Simulation summary

## hcp Cd
r2SCAN+D3(BJ) results
volume: 21.4 Å^3/atom
measured: volume 21.59 Å³/atom (diffraction)

## WMoRu5Ir in Amm2
MS2 results
volume: 13.8 Å^3/atom

## MnBr2 in C2/m, +1.6% isotropic strain within the (001) plane
rVV10 results
volume: 27.3 Å^3/atom

## Na6SiWO8 in P2
PBEsol results
volume: 11.7 Å^3/atom

## PbSb2O6 in R-3m, under 1.5 GPa
PET-OMat-S (machine-learned potential) results
volume: 13.3 Å^3/atom
measured: PbSb2O6 (P-31m) at ambient pressure: volume 14.54 Å³/atom (diffraction)

## PtGe4Se3Te2 in R3m
PET-OMAD-S (machine-learned potential) results
volume: 21.9 Å^3/atom

## B1 AgCl
r2SCAN results
volume: 21.3 Å^3/atom
measured: volume 21.33 Å³/atom (diffraction)

## fcc Ca
r2SCAN+D3(BJ) results
volume: 42.4 Å^3/atom
measured: volume 43.93 Å³/atom (298 K, diffraction)